Crystal & Symmetry & Case & Functional & Remark & Result & expt. \\
\hline
hexagonal SnZr₃ & #194 & - & vdW-DF3-opt1 & - & cell volume per atom 21.6 Å³/atom & SnZr3 (Pm-3n): volume = 22.31 Å³/atom (diffraction) \\
TiSiC2 & Pmn21 & - & optB88-vdW & doubtful: it includes the strain energy of another functional's geometry & enthalpy of formation -0.19 eV/atom & - \\
tetragonal Cs₂TeO₄ & #139 & on the lattice of Rb2TeO4 & r²SCAN & - & lowest zone-center optical phonon frequency (negative if imaginary) 98.93 cm⁻¹; average high-frequency dielectric constant 3.946; orientationally averaged refractive index in the long-wavelength limit 1.986; double refraction (ne − no) -0.076 & - \\
monoclinic Cd₂Ge₂P₃Sb & #5 & - & HISS+SOC & - & calculated lowest direct bandgap 1.431 eV & - \\
trigonal Sn₄Ge₇Pb & #156 & - & GFN1-xTB (tight binding) & - & single-crystal elastic constant C44 17.78 GPa; ν_VRH 0.363; isotropic aggregate VP 3.735 km/s; transverse elastic wave velocity in the polycrystal 1.730 km/s; Debye characteristic temperature from elastic data 190.3 K & - \\
stannite HgCu₂SiTe₄ & #121 & +1.6% uniaxial strain along [100] & PBE0+SOC & - & calculated lowest direct bandgap 1.200 eV; strain energy per atom 0.974 meV atom⁻¹; σ (uniaxial, tension positive) 0.705 GPa & - \\
tetragonal Ca₃STe₂ & #139 & - & r²SCAN & - & enthalpy of formation -2.03 eV/atom & - \\
orthorhombic AlSc₃C & #65 & on the lattice of Sc3AlO & r²SCAN & - & density of states within about 0.2 eV of the Fermi energy 0.571 states/eV per atom & - \\
tetragonal CuLi₂AsS₄ & #121 & - & DFT-LDA & - & cell volume per atom 18.5 Å³/atom & - \\
trigonal Ga₇AlN₈ & #156 & - & GGA-PBEsol & - & highest zone-center phonon frequency of the computed cell 701.0 cm⁻¹; mixing energy relative to AlN and GaN in the P63mc structure 1.987 meV atom⁻¹ & - \\
10H-SiC & #156 & - & Tersoff (force field) & - & cell volume per atom 10.4 Å³/atom & volume = 10.34 Å³/atom (diffraction) \\
tetragonal Pt₂ScMgSr & #119 & - & HSE & - & calculated band gap 0.00 eV & - \\
ZrTaRu2 & Fm-3m & - & HSE & - & calculated band gap 0.00 eV & - \\
tetragonal SnCd₂Mg & #123 & - & rSCAN & doubtful & Fermi-surface average of vF 12.40 10⁵ m/s & - \\
BaInGa3 & I-4m2 & +3% biaxial strain in the (001) plane & r²SCAN & without LO-TO splitting & highest phonon wavenumber at q = 0 (without LO–TO splitting) 193 cm⁻¹ & - \\
cubic Cu₃Ru & #221 & - & HSE & without LO-TO splitting & highest phonon wavenumber at q = 0 (without LO–TO splitting) 244 cm⁻¹ & - \\